Computed values

SiGe in R3m, -0.5% biaxial strain in the (0001) plane
functional: PET-MAD-S 1.6 (machine-learned potential)
remark: without LO-TO splitting
highest phonon wavenumber at q = 0 (without LO–TO splitting): 468 cm⁻¹
expt.: Si0.5Ge0.5 (diamond-type random alloy, Fd-3m): highest zone-centre phonon 490 cm⁻¹ (film, 300 K, Raman scattering)

Al4 N2 P1 Sb1 in No. 25
functional: DFT-PBEsol
remark: without LO-TO splitting
highest phonon wavenumber at q = 0 (without LO–TO splitting): 593 cm⁻¹

TlScSSe in R3m
functional: SevenNet-l3i5 (machine-learned potential)
remark: without LO-TO splitting
highest phonon wavenumber at q = 0 (without LO–TO splitting): 261 cm⁻¹

zirconium monochloride (ZrCl), freestanding sheet, +1.6% in-plane biaxial strain
functional: DFT (r2SCAN)
remark: without LO-TO splitting
highest phonon wavenumber at q = 0 (without LO–TO splitting): 302 cm⁻¹

Sc2InY2N5 in Immm
functional: PET-MAD-S 1.6 (machine-learned potential)
remark: without LO-TO splitting
highest phonon wavenumber at q = 0 (without LO–TO splitting): 616 cm⁻¹

As1 Bi1 In4 P2 in No. 160
functional: SevenNet-l3i5 (machine-learned potential)
remark: without LO-TO splitting
highest phonon wavenumber at q = 0 (without LO–TO splitting): 314 cm⁻¹

ordered CuIn0.5Ga0.5O2 in No. 44
functional: SevenNet-0 (machine-learned potential)
remark: without LO-TO splitting
highest phonon wavenumber at q = 0 (without LO–TO splitting): 712 cm⁻¹

diamond-cubic germanium
functional: rev-vdW-DF2
remark: without LO-TO splitting
highest phonon wavenumber at q = 0 (without LO–TO splitting): 264 cm⁻¹
expt.: highest zone-centre phonon 300.6 cm⁻¹ (diamond, Raman)

Fe1 Ru1 in No. 123, uniaxially strained by +1% along [100], zero transverse strain
functional: DFT-PBEsol
remark: doubtful; without LO-TO splitting
highest phonon wavenumber at q = 0 (without LO–TO splitting): 161 cm⁻¹

ordered Mg0.25Zn0.75O in No. 121, +1.5% (100) biaxial strain
functional: PET-OMat-S+D3(BJ) (machine-learned potential)
remark: without LO-TO splitting
highest phonon wavenumber at q = 0 (without LO–TO splitting): 534 cm⁻¹

wurtzite gallium antimonide in No. 186
functional: DFT (LDA)
remark: without LO-TO splitting
highest phonon wavenumber at q = 0 (without LO–TO splitting): 230 cm⁻¹
expt.: GaSb (F-43m): highest zone-centre phonon 226 cm⁻¹ (by Raman scattering, on a bulk sample)

Mg2 O3 Zn1 in No. 187, +2.4% axial strain in the [1-100] direction
functional: DFT-PBE
remark: without LO-TO splitting
highest phonon wavenumber at q = 0 (without LO–TO splitting): 577 cm⁻¹